First-principles data

We ran r2SCANh on SrCa7Ge16O40 [Cm] and found that its theoretical band-gap energy is 4.70 eV.
When HgBeSe2 [I-42d] is calculated with HSE06 hybrid DFT, the theoretical band-gap energy is 1.90 eV.
When Pd2B [Pnnm] is calculated with DFT (PBEsol), the theoretical band-gap energy is 0.00 eV.
When Sc2TeO6 [P321] is calculated with HSE06 hybrid DFT, the theoretical band-gap energy is 4.96 eV.
When Y7Ru2Te2 [Imm2] is calculated with TASK, the theoretical band-gap energy is 0.00 eV.
When Pb7SnTe8 [Fm-3m] is calculated with HSE06 hybrid DFT, the theoretical band-gap energy is 0.73 eV.
We ran r2SCAN meta-GGA on Co7Ga3 [C2/m] and found that its theoretical band-gap energy is 0.00 eV.
When Pr3Si2S8Br [C2/c] is calculated with HSE06 hybrid DFT (remark: 4f levels left out), the theoretical band-gap energy is 3.65 eV.
When Hf6PtBi2 [P-62m] is calculated with r2SCAN meta-GGA, the theoretical band-gap energy is 0.00 eV.
We ran r2SCAN meta-GGA on orthorhombic perovskite ErAlO3 (remark: 4f levels left out) and found that its theoretical band-gap energy is 6.67 eV.
When PdV2O6 [C2/c] is calculated with HSE06 hybrid DFT, the theoretical band-gap energy is 1.95 eV.
When Ba2TiS4 [Pnma] is calculated with HSE06 hybrid DFT, the theoretical band-gap energy is 2.95 eV.
We ran HSE06 hybrid DFT on ScGa3S6 [R-3] and found that its theoretical band-gap energy is 2.19 eV.
We ran HSE06 hybrid DFT on half-Heusler TiNiSn [F-43m] and found that its theoretical band-gap energy is 0.61 eV.
When KTl(CN)4 [I4_1/a] is calculated with evGW0, the theoretical band-gap energy is 9.39 eV.
We ran an optimally tuned hybrid with spin-orbit coupling on ZnInAsTe [R3m] and found that its theoretical band-gap energy is 0.99 eV.
We ran HSE06 hybrid DFT on OsPS [P2_1/c] and found that its theoretical band-gap energy is 1.68 eV.
When PtGe32Si31 [P-43m] is calculated with r2SCAN meta-GGA, the theoretical band-gap energy is 0.00 eV.
When La2PdGa7 [P4mm] is calculated with r2SCAN meta-GGA, the theoretical band-gap energy is 0.00 eV.
We ran r2SCAN+rVV10 on Ag2CdGeTe2Se2 [C2] and found that its theoretical band-gap energy is 0.31 eV.
When Ti3GeO8 [C222] (start: r²SCAN) is calculated with GW (G0W0@r2SCAN), the theoretical band-gap energy is 4.19 eV.
When cubic Ba2CaWO6 is calculated with r2SCAN meta-GGA, the theoretical band-gap energy is 3.27 eV. Experiment gives Ba2CaWO6 (I4/m) an optical gap of 3.6 eV (at room temperature, from the onset of optical absorption).
When AgRhS2 [R3m] is calculated with DD-r2SCANH with spin-orbit coupling, the theoretical band-gap energy is 1.25 eV.
When Sr3LaAl3TaO12 [Amm2] is calculated with r2SCAN meta-GGA, the theoretical band-gap energy is 0.00 eV.